DFT results

GGA-PBEsol run on Rh3WTi2 (P4/mmm) (remark: without LO-TO splitting) finished: highest zone-center phonon = 272 cm-1
PET-OMat-S (machine-learned potential) run on ZnCuTiMg (F-43m), external pressure of 10 GPa (remark: without LO-TO splitting) finished: highest zone-center phonon = 321 cm-1
SevenNet-l3i5+D3(BJ) (machine-learned potential) run on AcCsTeSe (R3m) (remark: without LO-TO splitting) finished: highest zone-center phonon = 130 cm-1
GGA-PBEsol run on BaLi2Te2 (I4/mmm) (remark: without LO-TO splitting) finished: highest zone-center phonon = 347 cm-1
MACE-MPA-0 (machine-learned potential) run on ordered Mg0.5Zn0.5O (I4_1/amd) (remark: without LO-TO splitting) finished: highest zone-center phonon = 460 cm-1
GGA-PBEsol run on PbHOBr (P63mc) (remark: without LO-TO splitting) finished: highest zone-center phonon = 3556 cm-1
HISS run on Pd3Au (I4/mmm), at 4 GPa (remark: doubtful: it relaxed to a cell whose proportions differ from the given one's by over 8%; without LO-TO splitting) finished: highest zone-center phonon = 207 cm-1
PET-OMat-S+D3(BJ) (machine-learned potential) run on ZnMgSiO4 (Imma) (remark: without LO-TO splitting) finished: highest zone-center phonon = 775 cm-1
HSE run on GaPt2TiLa (I-4m2) (remark: without LO-TO splitting) finished: highest zone-center phonon = 243 cm-1
GGA-PBEsol run on YNaSSe (R3m) (remark: without LO-TO splitting) finished: highest zone-center phonon = 258 cm-1
HSEsol run on B2 cobalt monosilicide (remark: without LO-TO splitting) finished: highest zone-center phonon = 292 cm-1 [observed: CoSi (P213): highest zone-centre phonon = 420 cm⁻¹ (single crystal, infrared reflectivity)]
SevenNet-0 (machine-learned potential) run on LaAu2InO4 (P-3m1) (remark: without LO-TO splitting) finished: highest zone-center phonon = 632 cm-1